Simulation summary

## half-Heusler YNiBi, (001) biaxial strain, ε = -3%
LDA (VWN) results
remark: doubtful: the gap is so narrow that the bands may be crossed or inverted
calculated band gap: 0.1 eV

## trigonal CdHgSTe in No. 156, (0001) biaxial strain, ε = -1%
PW91 results
lowest optical phonon at the zone centre (negative if imaginary): 21.91 cm⁻¹

## orthorhombic Co₃Cu₃Al₂ in No. 69
DFT (r2SCAN) results
calculated band gap: 0.0 eV

## cubic Co₂PdGe in No. 225, with the lattice vectors of Co₂NiGe
DFT (PBEsol) results
magnetic moment: 0.5 μB per atom

## MnRuCo2Pt2Ni2 in P4/mmm, -3.6% biaxial strain in the (001) plane, other dimensions held
DFT (PBE) results
mean distance to the nearest neighbour: 2.486 Å
shortest distance from Ru to its first shell of neighbours: 2.427 Å
longest distance from Ru to its first shell of neighbours: 2.713 Å

## hexagonal tungsten disulphide in No. 194, -3% biaxial strain in (0001), no Poisson relaxation
PBE0 results
calculated smallest direct gap: 3.512 eV
experiment: WS2 (P63/mmc): smallest direct gap 1.97 eV (roughly, as the A exciton's energy, at an unstated temperature, by spectroscopic ellipsometry, on exfoliated multilayer flakes)

## orthorhombic Ni₂GeSi in No. 26, (001) biaxial strain, ε = +1.2%
rev-vdW-DF2 results
density of states within about 0.2 eV of the Fermi level: 0.316 states/eV per atom
energy relative to the unstrained cell: 1.349 meV/atom
mean in-plane stress, positive in tension: 2.210 GPa

## aluminum nitride, (0001) biaxial strain, ε = -0.75%
GW (G0W0 from PBE) results
calculated band gap: 5.7 eV
experiment: unstrained AlN (adamantine, P63mc): band gap 6.2 eV (300 K)

## InGaAl8P10 in Cm
HSE06@PBE results
calculated smallest direct gap: 2.247 eV

## WMoSe₄, 2D sheet, isotropic in-plane strain of +2%
rSCAN results
ionization energy: 5.6 eV

## rhombohedral Mn₂NiAuSb₂ in No. 160, under 2 GPa pressure
DFT (PBEsol) results
lattice constant a: 4.254 Å
lattice constant c: 21.22 Å
density: 9.125 g/cm³
mean distance to the nearest neighbour: 2.534 Å
shortest distance from Mn to its first shell of neighbours: 2.459 Å
longest distance from Mn to its first shell of neighbours: 2.969 Å

## orthorhombic GeSi₄C₄Sn in No. 44, (001) biaxial strain, ε = +2%
DFT (LDA) results
density of states within about 0.2 eV of the Fermi level: 0.093 states/eV per atom
mean in-plane stress, positive in tension: 5.667 GPa

## Pb2HfZrO6 in R3m
DFT (PBEsol) results
lattice constant a: 5.842 Å
lattice constant c: 14.53 Å
density: 9.051 g/cm³
mean distance to the nearest neighbour: 2.108 Å
shortest distance from Zr to its first shell of neighbours: 2.033 Å
longest distance from Zr to its first shell of neighbours: 2.166 Å

## Hf4MoTa5Si6 in P3
PET-OMAD-S (machine-learned potential) results
formation energy: -0.7 eV per atom

## HfPt₃Se₈, 2D sheet, isotropic in-plane strain of +2.4%
optB86b-vdW results
electron affinity: 4.8 eV

## rhombohedral BiPSTe₂ in No. 160
DFT (LDA) results
volume: 26 Å³ per atom